Simulation summary

1. SnC (#136): GGA-PBEsol highest phonon frequency at q = 0 for the cell used in the calculation 682.4 cm⁻¹
2. NiAlGe (#216), at p = 16 GPa: LDA (remark: without LO-TO splitting) maximum zone-center phonon frequency (no LO-TO splitting) 347 cm⁻¹
3. NiGaO3 (#194), (11-20) biaxial strain, ε = +1%: r2SCAN+SOC magnetization M 0.20 Bohr magnetons per atom
4. TaO (#166): HISS N(E) within ~0.2 eV of E_F 0.344 states/eV per atom, Fermi velocity averaged over the Fermi surface 9.714 10⁵ m/s
5. CsCo2P2 (#139): GGA-PBEsol N(E) within ~0.2 eV of E_F 0.433 states/eV per atom
6. β-cristobalite-type GeO2 (#122), (001) biaxial strain, ε = +1%: PET-OMat-S (machine-learned potential) cell volume per atom 16.9 Å^3/atom [measured: unstrained GeO2 (P42/mnm): volume = 9.21 Å³/atom (diffraction)]
7. SrAg2SiS4 (I222): GGA-PBEsol bulk modulus 55 GPa
8. wurtzite MgSe, (10-10) biaxial strain, ε = +2.4%: r²SCAN (remark: without LO-TO splitting) maximum zone-center phonon frequency (no LO-TO splitting) 294 cm⁻¹
9. WMnCoGa (#139): GGA-PBEsol bulk modulus 247 GPa
10. Gd3ScC (Pm-3m): r²SCAN elastic modulus C44 28.51 GPa, largest atomic spin magnetic moment 7.189 Bohr magnetons, Poisson's ratio from the Hill-averaged bulk and shear moduli 0.283, longitudinal wave speed c_L in a polycrystal 3.966 km s⁻¹, transverse wave speed c_T in a polycrystalline solid 2.180 km s⁻¹, Debye temperature Θ_D from the average sound velocity 244.1 K
11. ScZnAlO4 (R3m): GGA-PBEsol computed band gap 3.19 eV
12. V2PdN (R3m): PET-OMAD-S (machine-learned potential) Hill shear modulus 79.24 GPa, Young's modulus E in the Hill approximation 211.8 GPa, elastic modulus C11 320.6 GPa, elastic modulus C12 129.8 GPa, elastic modulus C13 175.0 GPa, elastic modulus C33 361.2 GPa
13. Sc3Y2GaN6 (P-6m2): r²SCAN computed lowest direct band-gap energy E_dir 1.641 eV
14. TaNbO2Br4I2 (#8), uniaxial strain ∥ [001]: -0.8%: rVV10 cell volume per atom 27.9 Å^3/atom
15. RaCd2Sb2 (#164), at p = 4 GPa: HISS+SOC computed lowest direct band-gap energy E_dir 0.747 eV
16. La2Cu2Al5Ga (#38): MACE-MPA-0 (machine-learned potential) Hill shear modulus 51.09 GPa, Young's modulus E in the Hill approximation 125.8 GPa, highest phonon frequency at q = 0 for the cell used in the calculation 313.4 cm⁻¹, mixing enthalpy with respect to I4mm LaCuGa3 and I4mm LaCuAl3 -19.16 meV atom⁻¹, Poisson's ratio from the Hill-averaged bulk and shear moduli 0.232, longitudinal wave speed c_L in a polycrystal 5.333 km s⁻¹
17. BaLaCuSe3 (#63), keeping the BaYCuSe3 lattice: PET-MAD-S 1.6 (machine-learned potential) lowest zone-centre optic mode frequency (negative when imaginary) 44.43 cm⁻¹
18. W3Rh2Pt (P3m1): SevenNet-l3i5 (machine-learned potential) (remark: doubtful: the cell is unstable against strain in DFT) Hill shear modulus 71.00 GPa, Young's modulus E in the Hill approximation 195.8 GPa, elastic modulus C11 365.3 GPa, elastic modulus C12 214.9 GPa, elastic modulus C13 191.7 GPa, elastic modulus C33 516.5 GPa
19. Ag2CuAl (#123): HSE N(E) within ~0.4 eV of E_F 0.255 states/eV per atom, highest phonon frequency at q = 0 for the cell used in the calculation 250.0 cm⁻¹
20. MgZn6O7 (#160): r²SCAN a-axis lattice constant 3.222 Å, c lattice constant 55.13 Å, D_calc 5.313 g/cm3, mean nearest-neighbour (NN) spacing 1.970 Å
21. SrCaPbSnO6 (Pc): r2SCAN+rVV10 cell volume per atom 13.4 Å^3/atom
22. Ag4IrCu (I422): BEEF-vdW lowest zone-centre optic mode frequency (negative when imaginary) 45.96 cm⁻¹
23. Au3Co2NiO6 (#12): GAM (remark: not the ground state; doubtful: the run may have ended in a false, metastable or unconverged electronic or spin state) N(E) within ~0.4 eV of E_F 0.487 states/eV per atom, largest atomic spin magnetic moment 0.000 Bohr magnetons
24. MgPd2Ag (#225): r²SCAN N(E) within ~0.2 eV of E_F 0.195 states/eV per atom, Fermi velocity averaged over the Fermi surface 9.904 10⁵ m/s, ħω_p (directional average) 5.912 eV, bulk resistivity × MFP, directional mean 16.17 10⁻¹⁶ Ω m²